Computed values

* ordered In$_{0.5}$Ga$_{0.5}$N (P3m1, no. 156): PBE0@PBE theoretical minimum direct band gap 1.963 eV [lab value: In0.5Ga0.5N (alloy, wurtzite, P63mc): band gap 1.75 eV (film, 295 K, optical absorption)]